{"compound": "orthorhombic ordered GaP0.25As0.5Sb0.25", "space_group": "Pmm2", "method": "PET-OMat-S (machine-learned potential)", "θD^el [K]": 310.8}
{"compound": "monoclinic HfVSiGe", "space_group": "Cm", "method": "PET-OMAD-S (machine-learned potential)", "θD^el [K]": 296.5}
{"compound": "InAl2N3", "space_group": "P3m1", "method": "PBEsol", "θD^el [K]": 607.8}
{"compound": "orthorhombic ordered Ga0.25Al0.75", "space_group": "Cmmm", "method": "PBEsol", "θD^el [K]": 312.0}
{"compound": "rock-salt erbium monosulfide", "method": "PBE", "remark": "not the ground state", "θD^el [K]": 311.8}
{"compound": "CrSi2", "space_group": "P6422", "method": "MACE-MPA-0 (machine-learned potential)", "θD^el [K]": 757.8, "expt.": "Debye temperature = 793 K (single crystal, from elastic constants, from the single-crystal elastic constants of Nakamura)"}
{"compound": "tetragonal LiTiO2", "space_group": "P4/mmm", "method": "PBEsol", "θD^el [K]": 908.8}
{"compound": "fcc nickel", "method": "r²SCAN", "θD^el [K]": 512.6, "expt.": "Debye temperature = 450 K (low-temperature value)"}